DFT results

Q: What does r2SCAN+SOC give for TiAuAl intermetallic [No. 194] ((10-10) in-plane biaxial strain of -0.75%)?
A: The N(E) within ~0.2 eV of EF is 0.837 states/eV per atom, the E_strained − E_unstrained is 1.455 meV atom⁻¹ and the average in-plane stress (tensile positive) is -1.899 GPa.

Q: What does DFT (PBEsol) give for the iron nickel silicide Fe2Ni9Si [No. 123]?
A: The bulk modulus B is 228 GPa.

Task: estimate the BEEF-vdW result for Mn4NiC2As [No. 187].
Answer: formation energy per atom -0.01 eV/atom

Task: estimate the HSE06 hybrid DFT result for Hf2TiS2Se4 [P-3m1].
Answer: calculated smallest valence-to-conduction band gap at the same k-point 0.491 eV

Q: What does r2SCAN0 give for MgPb3S2SeTe [No. 107] (ε_[110] = +0.8%, uniaxial)?
A: The energy at which optical absorption first reaches 10 per micrometre is 2.821 eV, the reflectance at 589 nm is 31.14 %, the refractive index at 589 nm is 3.526, the k (589 nm) is 0.000, the refractive index at 193 nm is 1.479 and the k (193 nm) is 2.200.

Q: What does DFT-LDA give for the iron vanadium sulfide FeV2S4 [No. 12]?
A: The magnetization M is 0.06 μB per atom.

Task: estimate the r2SCAN meta-GGA result for Ag2AlGaGeO6 [No. 5].
Answer: mean atomic volume 12.3 Å^3/atom

Task: estimate the DFT-LDA result for the tantalum niobium tungsten selenide TaNb2WSe8 [No. 187] (remark: doubtful: it includes the strain energy of another functional's geometry).
Answer: formation energy per atom -0.76 eV/atom

Task: estimate the MS1 result for the hafnium indium nitride Hf2InN [No. 166] (ε_[11-20] = +1%, uniaxial).
Answer: N(E) within ~0.2 eV of EF 0.376 states/eV per atom

Q: What does HSE06 hybrid DFT give for CdBiAsO5 [No. 2] ((001) in-plane biaxial strain of -1.5%)?
A: The calculated smallest valence-to-conduction band gap at the same k-point is 4.622 eV.

Q: What does rVV10 give for Fe2MnNi intermetallic [No. 225]?
A: The magnetization M is 1.75 μB per atom.

Experimentally, unstrained Mn4Si7 (P-4c2) has a volume of 12.16 Å³/atom (diffraction).
Q: What does TM give for Mn4Si7 [P-4c2] (+0.8% uniaxial strain along [001]) (remark: doubtful: the cell isn't fully relaxed)?
A: The mean atomic volume is 11.6 Å^3/atom.